First-principles data

hcp cobalt
functional: EAM (force field)
volume: 11 Å³/atom
observed: volume = 11.07 Å³/atom (diffraction)

cristobalite-type germania in P41212
functional: LDA
theoretical smallest direct gap: 3.358 eV
observed: GeO2 (rutile, P42/mnm): band gap = 4.68 eV